{"formula": "Te2O2SeS", "sg": "Pm, No. 6", "case": "biaxially strained by +2% in the (001) plane", "xc": "r2SCAN meta-GGA", "calculated smallest valence-to-conduction band gap at the same k-point [eV]": 1.728}
{"formula": "Ti3V2Hf3", "sg": "Immm", "case": "at 12 GPa", "xc": "r2SCAN meta-GGA", "density of states within about 0.2 eV of the Fermi energy [states/eV per atom]": 1.586}
{"formula": "ordered MgGa0.5Al1.5O4", "sg": "R3m, No. 160", "xc": "G0W0+BSE", "refractive index at λ = 589 nm from the Bethe–Salpeter equation": 1.764}
{"formula": "Zr10MoW", "sg": "P-1", "xc": "DFT (PBEsol)", "density of states within about 0.4 eV of the Fermi energy [states/eV per atom]": 1.323}
{"formula": "VO", "sg": "P6_3mc, No. 186", "measured": "VO (Fm-3m): volume 8.74 Å³/atom (diffraction)", "xc": "r2SCAN meta-GGA", "mean atomic volume [Å³/atom]": 10}
{"formula": "Fe3Ir3Co8", "sg": "Cmmm, No. 65", "case": "-3% [010] uniaxial strain", "xc": "DFT (PBEsol)", "magnetic moment per atom [μ_B/atom]": 1.4}
{"formula": "Ti2Ru7", "sg": "Fmmm, No. 69", "xc": "r2SCAN meta-GGA", "mass density [g cm⁻³]": 10.19, "average nearest-neighbour interatomic distance [Å]": 2.503, "a-axis lattice constant [Å]": 4.636, "length of lattice vector b [Å]": 9.057, "lattice parameter c [Å]": 12.47, "average first-shell bond length around the Ru site [Å]": 2.734}
{"formula": "HfAgSiAs", "sg": "P4/nmm, No. 129", "xc": "DFT (PBEsol)", "ΔHf [eV atom⁻¹]": -0.5}